TiMnPt2 (I4/mmm) by HSE12s => mean atomic volume 15 Å³ per atom
AgCuBi2Se4 (I-4), P = 4 GPa by r2SCAN+SOC => mean atomic volume 28 Å³ per atom
KNa2P (Pmmn) by DFT-r2SCAN => mean atomic volume 28 Å³ per atom
HfSi2GeO8 (Cmm2), P = 3 GPa by optB88-vdW => mean atomic volume 9 Å³ per atom
TaHfWMo (F-43m) by DFT (LDA) => mean atomic volume 17 Å³ per atom
RhRu2Al3 (P4/mmm) by PET-OMat-S (machine-learned potential) => mean atomic volume 14 Å³ per atom
ordered InP0.5Sb0.5 (I-42d) by DFT-HSE06 => mean atomic volume 30 Å³ per atom
B3PSb2 (P3m1) by PET-OMat-S (machine-learned potential) => mean atomic volume 16 Å³ per atom
Y2PtGe (Amm2) by DFT-r2SCAN => mean atomic volume 23 Å³ per atom
FeCo2NiN (P4/mmm) by DFT-r2SCAN => mean atomic volume 10 Å³ per atom
NaCl-type CdS, +0.5% strain applied along the [110] axis by PET-MAD-S 1.6+D3(BJ) (machine-learned potential) => mean atomic volume 20 Å³ per atom; vs lab value: unstrained CdS (F-43m): volume = 24.81 Å³/atom (diffraction)
Sn2TiO4 (P42/mbc) by CHGNet 0.3.0 (machine-learned potential) => mean atomic volume 16 Å³ per atom
Sr4SbTe2Cl (I4/mmm) by mBEEF => mean atomic volume 37 Å³ per atom
Cd3Hg3Se5Te (P3m1) by AM05 => mean atomic volume 30 Å³ per atom
Na2SrSnBr6 (R3) by DFT-PBEsol => mean atomic volume 33 Å³ per atom
ordered Cd0.4Mg0.6S0.4Te0.6 (R3m) by DFT-r2SCAN => mean atomic volume 30 Å³ per atom
ordered Ta0.5Nb0.5 (Fd-3m) by DFT (LDA) => mean atomic volume 17 Å³ per atom
ZrNbGe2Sb2 (P4mm), (001) biaxial strain, ε = -1% by rev-vdW-DF2 => mean atomic volume 20 Å³ per atom
In4AlAsBi4 (R3m) by PET-MAD-S 1.6+D3(BJ) (machine-learned potential) => mean atomic volume 34 Å³ per atom
PdGaO2 (R-3m) by DFT (LDA) => mean atomic volume 11 Å³ per atom
Ta2S5 (C2/c) by DFT-r2SCAN => mean atomic volume 22 Å³ per atom
BaPdNiSi (R3m) by DFT (LDA) => mean atomic volume 20 Å³ per atom
ScGaO3 (P63/mmc) by DFT-HSE06 => mean atomic volume 11 Å³ per atom
PdAuO2 (R-3m) by DFT-r2SCAN => mean atomic volume 14 Å³ per atom
Cs2PbBrI3 (Immm) by DFT-PBEsol => mean atomic volume 49 Å³ per atom
Cu (Fm-3m) by AM05 => mean atomic volume 11 Å³ per atom; vs lab value: volume = 11.50 Å³/atom (diffraction)
ordered AlP0.6As0.4 (Imm2), P = 4 GPa by GFN1-xTB (tight binding) => mean atomic volume 20 Å³ per atom
CaCu2SiSe4 (I-42m) by DFT-r2SCAN => mean atomic volume 23 Å³ per atom
NaInO2 (P63/mmc) by r2SCAN+rVV10+SOC => mean atomic volume 12 Å³ per atom
brownmillerite-type Ca2Co2O5 (Ima2) by PET-OMat-S (machine-learned potential) (remark: not the ground state) => mean atomic volume 12 Å³ per atom; vs lab value: Ca2Co2O5 (Pbcm): volume = 12.01 Å³/atom (300 K, diffraction)
ordered Pb2HgSe2.5Te0.5 (P-3m1) by DFT-r2SCAN => mean atomic volume 28 Å³ per atom
ordered Cd0.75Zn0.25S0.5Te0.5 (P3m1), P = 3 GPa by Stillinger-Weber (force field) => mean atomic volume 26 Å³ per atom